- TaB3 [C2/m, monoclinic]: DFT-r2SCAN ΔH_f -0.47 eV per atom
- hexagonal ZnSe, -4.5% biaxial strain in the (10-10) plane, other dimensions held: r²SCAN+D4 strain energy E_s 49.35 meV atom⁻¹, avg. in-plane stress (+ = tension) -8.571 GPa
- GeAs2Te4 [R-3m], +1.2% biaxial strain in the (0001) plane: HLE17 theoretical E_g (direct) 0.467 eV
- moncheite (PtTe2), -0.5% uniaxial strain along [11-20]: PET-OMat-S (machine-learned potential) volume 26.0 Å³ per atom [measured: unstrained PtTe2 (P-3m1): volume = 24.43 Å³/atom (diffraction)]
- RhSn [P213]: BEEF-vdW DOS within ~0.4 eV of E_F 0.427 states/eV per atom
- TiAg2Zn [I4/mmm, tetragonal]: PET-OMAD-S (machine-learned potential) ΔH_f -0.03 eV per atom
- Mn6InGaC2 [Fm-3m]: DFT (LDA) (remark: doubtful: it includes the strain energy of another functional's geometry) ΔH_f 0.19 eV per atom
- Sc2In3AlN6 [C2/m, monoclinic]: B1WC theoretical energy gap 2.86 eV
- Cs8AsPI2 [C2/m, monoclinic]: DFT (LDA) Debye temperature derived from elastic moduli 85.36 K
- YSc2In3Se6 [C2/m]: DFT-HSE06 volume 26.6 Å³ per atom
- NiSiO3 [R-3, rhombohedral]: TASK magnetic moment 0.40 Bohr magnetons per atom
- WRu2Pt [P4/mmm, tetragonal]: DFT-PBEsol Debye temperature derived from elastic moduli 479.9 K
- LaPtGe2Si [I4mm, tetragonal]: AM05 ΔH_f -0.84 eV per atom
- SrFeCoSi2 [I-4m2, tetragonal], +1.5% biaxial strain in the (001) plane: DFT-r2SCAN unit cell dimension a 4.035 Å, unit-cell parameter c 10.44 Å, density ρ 5.053 g/cm³, mean nearest-neighbour (NN) spacing 2.458 Å, minimum distance from Co to its nearest neighbors 2.255 Å, longest Co bond length in the first coordination shell 2.255 Å
- LiScSSe [P3m1, trigonal]: DFT-r2SCAN ΔH_f -1.91 eV per atom
- Pd2B [Pnnm, orthorhombic], -2.4% biaxial strain in the (100) plane: DFT (LDA) theoretical energy gap 0.00 eV